Compound & Symmetry & System & expt. & Method & Remark & Calculated band-gap energy [eV] \\
\hline
FeNiAsCl & Pmm2 & - & - & rev-vdW-DF2 & not the ground state & 0.00 \\
V$_{3}$CdN & Pm$\bar{3}$m & cell parameters taken from Ni$_{3}$CdN & - & PBE & - & 0.00 \\
2H-SiC & - & -3% strain along the [1$\bar{1}$00] axis, no transverse cell relaxation & unstrained SiC (2H, P63mc): band gap 3.2 eV & GW (G0W0 from LDA) & - & 2.91 \\
zinc-blende ZnS & - & under biaxial strain of +1% in the (001) plane, other dimensions fixed & unstrained ZnS (β, F-43m): band gap 3.6 eV (0 K) & HSE06@PBE & - & 3.28 \\
In$_{3}$GaP$_{4}$ & Cm & ε$_{biax}$ = +0.75% in the (001) plane & In0.75Ga0.25P (P63mc): band gap 1.6 eV (nanostructure, 10 K, photoluminescence assigned to band-to-band emission) & PBE & - & 0.45 \\
GaAlAsSb & P3m1 & under 1.5 GPa pressure & - & HSE06@PBE & - & 0.94 \\
TaSSe & - & isolated sheet & - & LDA & - & 0.00 \\
RbO$_{4}$Cl & F$\bar{4}$3m & ε$_{biax}$ = +2.4% in the (001) plane & - & GW (G0W0 from PBE) & - & 8.37 \\
Ba$_{3}$SnS$_{5}$ & I4/mcm & - & - & HSE06@PBE & - & 2.70 \\
MgPbO$_{3}$ & R3c & under 5 GPa pressure & - & HSE06 & - & 2.23 \\
monoclinic NiP$_{2}$ & C2/c & - & band gap 0.5 eV (monoclinic, polycrystal, thermal gap extrapolated to 0 K, resistivity vs temperature) & PBEsol & doubtful & 0.23 \\
GaAl3PSbAs2 & Amm2 & +2.4% biaxial strain in the (001) plane & - & r2SCAN+D4 & - & 0.99 \\